First-principles data

(0 0 1)-oriented Ca3Pt4Ga2 surface (space group C2/m, no. 12), 16.9 Å film by DFT-LDA (remark: doubtful: it includes the strain energy of another functional's geometry) → surface energy per unit area 1.14 J/m²
Sc2Fe3Cu (space group P63/mmc, no. 194) by MACE-MPA-0 (machine-learned potential) → heat of formation -0.20 eV atom⁻¹
GeGaSbSe (space group P3m1, no. 156), 2D sheet, 1 layer by optB86b-vdW (remark: doubtful) → electron affinity 4.46 eV
Sc10Sb3As3 (space group P-62m), neutral Sb interstitial, 32-atom cell by r2SCAN meta-GGA → maximum change in position of a host atom 3.334 Å
(10-10)-oriented Cd2ZnSe3 surface (space group P31m, no. 157), 6.3 Å film by r2SCAN meta-GGA → computed energy band gap 2.37 eV; vs experiment: bulk Cd2ZnSe3 (alloy, P63mc): band gap 1.99 eV (295 K, photoluminescence)
BaCa2Mg2In2 (space group R-3m, no. 166) by r2SCAN meta-GGA → lattice parameter a 5.138 Å, c-axis lattice parameter 30.45 Å, calculated density 3.547 g cm⁻³, average nearest-neighbor distance 3.192 Å, minimum distance between any two atoms 2.968 Å
(3 1 1)-oriented K2Pt surface (space group Fm-3m, no. 225), 11.3 Å film by vdW-DF3-opt1 → VBM depth below vacuum 3.04 eV
YCu6Ge2 (space group P4/mmm), neutral B interstitial, 36-atom cell by DFT-LDA → density of electronic states g(E) within roughly 0.4 eV on either side of the Fermi level 0.322 states/eV per atom
Rh9Co2Zn (space group P4/mmm, no. 123), neutral oxygen in an interstitial position, 48-atom cell by r2SCAN+rVV10 (remark: doubtful) → cell spin magnetic moment 32.16 μ_B
Ba2CuF6 (space group Cmce, no. 64) by DFT (PBEsol) → maximum local spin moment 0.708 μ_B
(1 1 0)-oriented Mn3Co5Ni2 surface (space group P4/mmm, no. 123), 5.2 Å film by r2SCAN meta-GGA (remark: not the ground state) → density of electronic states g(E) within roughly 0.2 eV on either side of the Fermi level 0.620 states/eV per atom, spin polarisation of the electronic states near the Fermi level -52.65 %, maximum local spin moment 4.058 μ_B
CaPd4Bi2 (space group P42/mnm, no. 136), hafnium atom occupying a calcium lattice site, 1 in 4 by DFT (PBEsol) → density of electronic states g(E) within roughly 0.4 eV on either side of the Fermi level 0.513 states/eV per atom
(1 0 0)-oriented SrPd2P4 surface (space group I4/mmm, no. 139), 3.4 Å film by r2SCAN meta-GGA → average nearest-neighbor distance 2.406 Å, film thickness measured between the outermost atomic centers 3.136 Å, minimum distance between any two atoms 2.221 Å
Sc8Te3S (space group I4mm) by v2-sregTM → computed energy band gap 0.00 eV
Ba3LaTa2O9 (space group P-3m1, no. 164), antimony atom occupying a tantalum lattice site, 1 in 6 by PET-OMAD-S (machine-learned potential) → ΔE_sub 2.29 eV
(1 0 0)-oriented YRhAu2 surface (space group I4/mmm, no. 139), 8.0 Å film by HSE06 hybrid DFT → computed energy band gap 0.00 eV